{"formula": "Tl2ClI", "sg": "Amm2", "xc": "rev-vdW-DF2", "volume per atom [Å³ per atom]": 35.5}
{"formula": "layered LiMoO2", "sg": "R-3m", "xc": "PBEsol", "volume per atom [Å³ per atom]": 8.8}
{"formula": "γ-silver monoiodide", "case": "biaxial ε∥ = +1.5%, (001) plane", "xc": "GFN1-xTB (tight binding)", "volume per atom [Å³ per atom]": 36.2, "measured": "unstrained AgI (F-43m): volume 34.31 Å³/atom (diffraction)"}
{"formula": "ordered Sn₂.₅Ge₀.₅C₂", "sg": "#160", "xc": "PET-MAD-S 1.6 (machine-learned potential)", "volume per atom [Å³ per atom]": 18.1}